{"formula": "HgTe", "sg": "P3221", "xc": "r2SCAN+rVV10", "remark": "without LO-TO splitting", "highest zone-center phonon [cm-1]": 172, "observed": "HgTe (zinc blende, F-43m): highest zone-centre phonon = 116 cm⁻¹ (film, 1.5 K, resonant Raman scattering)"}
{"formula": "Sr3Fe3SbSi2O14", "sg": "P321", "xc": "r2SCAN+U", "rms displacement along one axis at 298 K (Sr) [Å]": 0.095, "rms displacement along one axis at 298 K (Fe) [Å]": 0.085, "rms displacement along one axis at 298 K (Sb) [Å]": 0.077, "rms displacement along one axis at 298 K (Si) [Å]": 0.082, "rms displacement along one axis at 298 K (O) [Å]": 0.113}